When Al4SbAs3 (space group P-43m) (-1.5% uniaxial strain along [001]) is calculated with SCAN, the harmonic average of the effective mass of holes over crystal directions is 0.214 m₀.

We ran r2SCAN on AgHgAsS3 (space group Cc) (-0.8% biaxial strain in the (010) plane) and found that its volume per atom is 22.5 A^3/atom. In the lab, unstrained AgHgAsS3 (Cc) shows a volume of 21.86 Å³/atom (diffraction).

We ran PBEsol on hexagonal ZrSiC2 (space group P63mc) and found that its frequency of the lowest Γ-point optical mode (negative values denote imaginary frequencies) is 40.60 cm⁻¹.

We ran r2SCAN on cubic lead zirconate (space group Pm-3m) (Pmmm initial structure) and found that its energy relative to the Pm-3m phase is 0.00 meV/atom.

When hexagonal MnTaSe2Te2 (space group P-6m2) is calculated with revPBE (remark: not the ground state), the electronic DOS in a window of about ±0.2 eV centered on the Fermi energy is 0.596 states/eV per atom, the spin polarization near the Fermi level is -1.09 % and the maximum spin magnetic moment on a single atom is 3.028 Bohr magnetons.

When orthorhombic La2Cl3I3 (space group Amm2) is calculated with GW (G₀W₀@PBE), the calculated minimum direct band gap is 4.858 eV.

When a nanosheet of MoSSe (+3.6% uniaxial strain along the shortest lattice vector) is calculated with WC, the calculated bandgap energy is 1.26 eV.

When cotunnite (lead chloride) (space group Pnma) is calculated with PBEsol, the frequency of the lowest Γ-point optical mode (negative values denote imaginary frequencies) is 23.81 cm⁻¹, the ε∞ (isotropic average) is 5.207 and the directionally averaged long-wavelength refractive index is 2.282. When PbCl2 (Pnma) is measured, the electronic permittivity is 4.5 (square of refractive index) and the refractive index is 2.199 (298 K).

We ran PBEsol on tetragonal KSnI2Br (space group P4/mmm) and found that its E_form is -1.10 eV per atom.

We ran PBE on Ta3VO10 (space group Pm) and found that its lattice parameter a is 3.928 angstrom, its unit-cell edge length b is 3.817 angstrom, its lattice parameter c is 12.82 angstrom, its density ρ is 6.510 g/cc, its average nearest-neighbor distance is 1.857 angstrom and its lattice angle β of the conventional cell is 90.09 °.

We ran HSE06@PBE on rhombohedral CdZnSi2S6 (space group R3) and found that its calculated minimum direct band gap is 2.454 eV.

When Er2Cr15Al2 (space group R-3m) is calculated with PBE, the lattice parameter a is 8.447 angstrom and the lattice parameter c is 12.65 angstrom.